Simulation summary

GGA-PBE gives substitutional Ge on the Si site (site 2 of 2) in SrBa<sub>3</sub>Si<sub>8</sub> in R32, #155 (site fraction 1/16) a calculated HOMO-LUMO gap of 0.041 eV.

GGA-PBE gives a (1 0 0)-oriented surface of ScPO<sub>4</sub> (scandium phosphate) in I-4, #82 (film 11.4 angstroms in thickness) a mean nearest-neighbour distance of 1.605 angstrom, a slab thickness d between the centres of the outermost atoms of 10.51 angstrom and a minimum atomic pair distance r<sub>min</sub> of 1.477 angstrom.

GGA-PBE predicts that a (0 1 0)-oriented surface of GeSiO<sub>4</sub> in Cmmm, #65 (film 9.3 angstroms in thickness) has a valence band maximum below the vacuum level of 7.5 eV.

PET-OMat-S (machine-learned potential) gives the neutral Al vacancy in AlSb (aluminum antimonide) in P3m1, #156 (biaxially strained by +0.8% in the (0001) plane, supercell of 36 atoms, aluminum-rich) an E<sub>f</sub> of 2.5 eV.

MACE-MPA-0 (machine-learned potential) gives a (11-20)-oriented surface of Be<sub>2</sub>Cd<sub>2</sub>S<sub>3</sub>Te in P3m1, #156 (film 9.8 angstroms in thickness) a surface formation energy of -0.1 J m⁻².

PBE0@PBE predicts that a (1 0 0)-oriented surface of SiO<sub>2</sub> (silica) in I4<sub>1</sub>/amd, #141 (film 3.5 angstroms in thickness) has a calculated band-gap energy of 7.6 eV. Experiment gives bulk SiO2 (phase not stated) a band gap of 9.0 eV (indirect).

GGA-PBEsol predicts that a (1 1 0)-oriented surface of PtSnTe<sub>4</sub> in Imma, #74 (film 5.7 angstroms in thickness) has an E<sub>vac</sub> − E<sub>CBM</sub> of 4.4 eV.

GGA-PBE predicts that a (10-10)-oriented surface of TiWC<sub>2</sub> in R-3m, #166 (film 4.4 angstroms in thickness) has a density of states N(E) averaged over approximately E<sub>F</sub> ± 0.2 eV of 0.447 states/eV per atom.

TPSS gives a free-standing 2D crystal of Al<sub>3</sub>BN<sub>4</sub> (remark: doubtful: the cell and its end members may not have kept one structure) a mixing enthalpy ΔH<sub>mix</sub> with respect to BN and AlN in the same 2D structure of 195.3 meV atom⁻¹.

rev-vdW-DF2 predicts that WMoTe4 in C2/m has a unit-cell parameter a of 28.93 angstrom, a lattice constant b of 3.540 angstrom, a lattice constant c of 6.132 angstrom, a density of 8.552 g cm⁻³, a mean nearest-neighbour distance of 2.731 angstrom and a lattice angle β of the conventional cell of 102.2 °.

PET-OMat-S (machine-learned potential) predicts that Heusler Ni2MnSn in Fm-3m has a V/N of 14 A^3/atom. Experimentally, it has a volume of 13.91 Å³/atom (diffraction).

WC predicts that a (1 0 1)-oriented surface of CuAl2-type FeZr<sub>2</sub> (film 4.2 angstroms in thickness) has a density of states N(E) averaged over approximately E<sub>F</sub> ± 0.2 eV of 1.249 states/eV per atom.

AM05 gives GaVO<sub>3</sub> in R-3, #148 (remark: doubtful) a density of states N(E) averaged over approximately E<sub>F</sub> ± 0.4 eV of 0.426 states/eV per atom and a spin polarization near the Fermi level of 93.26 %.

revPBE+D3 predicts that rocksalt barium sulfide has a calculated minimum direct band gap of 2.598 eV. In experiments on it, the smallest direct gap is 3.94 eV (NaCl structure, 2 K, at X).

LAK gives substitutional N on the S site (next to 1 Mo and 2 Re) in ReMoS<sub>2</sub>Te<sub>2</sub> in Imm2, #44 (25% N-doped) (remark: doubtful: the average over energy may be far from the value at the Fermi level itself, and can even change the other way) a density of states N(E) averaged over approximately E<sub>F</sub> ± 0.4 eV of 0.436 states/eV per atom.

GGA-PBE predicts that a (1 1 0)-oriented surface of zincblende gallium phosphide (film 11.6 angstroms in thickness) has a valence band maximum below the vacuum level of 5.3 eV. As measured, it has an ionisation energy of 5.95 eV ((110) face).

GGA-PBE gives a (0 1 0)-oriented surface of orthorhombic copper germanium selenide in Imm2, #44 (film 17.8 angstroms in thickness) a mean nearest-neighbour distance of 2.395 angstrom, a slab thickness d between the centres of the outermost atoms of 16.03 angstrom and a minimum atomic pair distance r<sub>min</sub> of 2.360 angstrom.

bond-order (force field) gives Cd<sub>2</sub>SeTe in P3m1, #156 a V/N of 31 A^3/atom.

r²SCAN predicts that a (110)-oriented slab of TiAl (titanium aluminide) (≈8-Å-thick layer, film plane {100} in the underlying cubic frame, outermost Al exchanged for Ga) has a magnetic moment per atom of 0.4 μ_B/atom.

GGA-PBEsol gives Cd substituting for Al in InAlP2 in P-4m2 (1 in 8) a substitutional energy of 1.7 eV.

PBE+D3(BJ) predicts that GaInSeTe in P3m1, #156 has a lowest optical phonon frequency at Γ (imaginary shown as negative) of 19.80 cm^-1.

GGA-PBEsol gives Bi substituting for Ta in HfTa2Nb4N7 in C2/m (1 in 6) a density of states N(E) averaged over approximately E<sub>F</sub> ± 0.4 eV of 0.342 states/eV per atom.

GGA-PBEsol gives a neutral P-on-Sb antisite defect in AlInPSb in P-4m2, #115 (supercell of 32 atoms) an average outward movement of the atoms coordinating the defect site of -0.195 angstrom and a largest atomic shift in the host crystal of 0.204 angstrom.

GFN1-xTB (tight binding) gives GeSi<sub>7</sub> in Pm, #6 a calculated largest spacing between adjacent energy levels near the Fermi level of 0.467 eV and a calculated HOMO-LUMO gap of 0.467 eV.